Ir₂Pt₂Cu₃ [P-1]
functional: r²SCAN+rVV10
V/N: 13.4 Å^3/atom

B2 NiMn [Pm-3m]
functional: r2SCAN
V/N: 12.5 Å^3/atom
measured: volume = 13.23 Å³/atom (diffraction)

YAgSnTe3 [P21/m]
functional: PET-OMAD-S (machine-learned potential)
V/N: 29.2 Å^3/atom

YNi₂In [R-3m]
functional: r2SCAN
V/N: 17.9 Å^3/atom